Q: What does DFT-HSE06 give for ordered SnS₁.₇₅Te₀.₂₅ (space group R3m, no. 160) ((0001) biaxial strain, ε = -1%)?
A: The calculated band gap is 0.87 eV.

Task: estimate the DFT (LDA) result for TiPtSe₂Te₂ (space group P3m1, no. 156) (under biaxial strain of +1.5% in the (0001) plane, other dimensions fixed).
Answer: calculated band gap 0.00 eV

Task: estimate the PBE+D3(BJ) result for 1T-HfSe₂ (space group P3̄m1, no. 164) (+1.6% axial strain in the [112̄0] direction).
Answer: calculated band gap 0.27 eV
Measurements on unstrained HfSe2 (P-3m1) find a band gap of 1.1 eV.

Q: What does DFT (LDA) give for 1T-SnSSe?
A: The calculated band gap is 0.58 eV.
Measurements on SnSSe (alloy, P-3m1) find a band gap of 1.59 eV (nanostructure, diffuse reflectance).

Q: What does rev-vdW-DF2 give for CdGeSe₂ (space group I4/mcm, no. 140) (in the unit cell of CdGeS₂)?
A: The calculated band gap is 0.00 eV.

Q: What does PBE0@PBE give for YLiS2O8 (space group Amm2) (at 15 GPa)?
A: The calculated band gap is 8.29 eV.

Task: estimate the PBE0@PBE result for In₄Ga₃AlN₈ (space group Pm, no. 6) (strained +3% in shear between [001] and [010]).
Answer: calculated band gap 2.03 eV

Q: What does PBE+D3(BJ) give for ZnSe (space group P4/nmm, no. 129) (under biaxial strain of +3% in the (001) plane, other dimensions fixed)?
A: The calculated band gap is 1.27 eV.
Experiment gives unstrained ZnSe (F-43m) a band gap of 2.58 eV (298 K).

Q: What does WC give for LuRu₃B₂ (space group P6/mmm, no. 191) ((0001) biaxial strain, ε = -3%)?
A: The calculated band gap is 0.00 eV.
As measured, unstrained LuRu3B2 (P6/mmm) has a band gap of 0 eV (a metal, no gap).

Task: estimate the DFT-r2SCAN result for Ge₂Sc₂SeTe₄ (space group Cm, no. 8).
Answer: calculated band gap 0.74 eV

Task: estimate the DFT-r2SCAN result for ordered AlP₀.₅As₀.₅ (space group P4̄m2, no. 115).
Answer: calculated band gap 1.58 eV

Task: estimate the PBE+D3(BJ) result for PbGeCS (space group P3m1, no. 156) (under biaxial strain of -1.5% in the (0001) plane, other dimensions fixed).
Answer: calculated band gap 0.00 eV

Q: What does DFT-PBEsol give for InGa₂N₃ (space group I4̄m2, no. 119)?
A: The calculated band gap is 0.66 eV.

Task: estimate the DFT-r2SCAN result for InGaZnO₄ (space group R3m, no. 160) (-4.5% axial strain in the [0001] direction).
Answer: calculated band gap 1.90 eV
In experiments on unstrained InGaZnO4 (R-3m), the band gap is 3.5 eV (single crystal).

Task: estimate the DFT-PBEsol result for Ge3SiO8 (space group P2/m).
Answer: calculated band gap 2.07 eV

Q: What does HSE06@PBE give for W₂Mo₂SeTe₇ (space group Pm, no. 6)?
A: The calculated band gap is 1.15 eV.

Task: estimate the DFT-PBEsol result for SrRuO₃ (space group P4/mbm, no. 127).
Answer: calculated band gap 0.00 eV
In the lab, SrRuO3 (phase not stated) shows a band gap of 0 eV (metallic, no gap).

Task: estimate the DFT (LDA) result for In₃Ga₂PAs₄ (space group Imm2, no. 44) (strained +4.5% in shear between [001] and [010]) (remark: doubtful: the gap is so narrow that the bands may be crossed or inverted).
Answer: calculated band gap 0.04 eV

Task: estimate the DFT-PBEsol result for ordered SnS₀.₇₅Te₀.₂₅ (space group R3̄m, no. 166).
Answer: calculated band gap 0.00 eV

Q: What does DFT-r2SCAN give for ordered CdS₀.₅Se₀.₅ (space group P4̄m2, no. 115)?
A: The calculated band gap is 1.29 eV.

Task: estimate the GW (G0W0@PBE) result for ordered RuGe₀.₂₅Si₀.₇₅ (space group R3, no. 146) (+0.75% axial strain in the [0001] direction) (remark: doubtful: the step to a band edge, which was taken from another method's bands, may not hold here).
Answer: calculated band gap 0.28 eV

Q: What does DFT (LDA) give for Ga₂AlBAs₄ (space group Pm, no. 6) (pressure: 1.5 GPa)?
A: The calculated band gap is 0.45 eV.

Task: estimate the HSE06@PBE result for MgZn₅O₆ (space group P3m1, no. 156).
Answer: calculated band gap 2.69 eV

Q: What does HSE06@PBE give for high tridymite (SiO₂) (under biaxial strain of +1.6% in the (101̄0) plane, other dimensions fixed)?
A: The calculated band gap is 7.08 eV.
As measured, unstrained SiO2 (quartz, P3121) has a band gap of 9.0 eV (approximate).

Q: What does DFT-HSE06 give for LaAlO₃ (space group P6₃/mmc, no. 194)?
A: The calculated band gap is 5.07 eV.
Measurements on LaAlO3 (R-3c) find a band gap of 5.6 eV (single crystal, optical measurement).

Task: estimate the DFT-PBEsol result for ordered Zr₀.₅Ti₀.₅O₂ (space group P4̄m2, no. 115).
Answer: calculated band gap 2.36 eV
Experiment gives Zr0.5Ti0.5O2 (alloy, Pbcn) a band gap of 3.65 eV (diffuse reflectance at room temperature).

Task: estimate the DFT-r2SCAN result for tetragonal BaTiO₃.
Answer: calculated band gap 2.29 eV
Experimentally, BaTiO3 (P4mm) has a band gap of 3.3 eV (tetragonal).

Q: What does DFT-PBE give for PtNiGeSi (space group P2₁/m, no. 11) (under biaxial strain of -2.25% in the (100) plane, other dimensions fixed)?
A: The calculated band gap is 0.00 eV.

Q: What does DFT (LDA) give for YSc₂GaN₄ (space group I4̄m2, no. 119)?
A: The calculated band gap is 0.57 eV.

Task: estimate the AM05 result for Sc₂InAlN₄ (space group C2/m, no. 12) (+2.4% uniaxial deformation along [100], cell otherwise fixed).
Answer: calculated band gap 1.60 eV

Task: estimate the DFT-PBE result for CoPdCu (space group P3m1, no. 156).
Answer: calculated band gap 0.00 eV

Task: estimate the DFT-HSE06 result for Ge₄Sb₃Br₃ (space group P2₁/m, no. 11).
Answer: calculated band gap 0.00 eV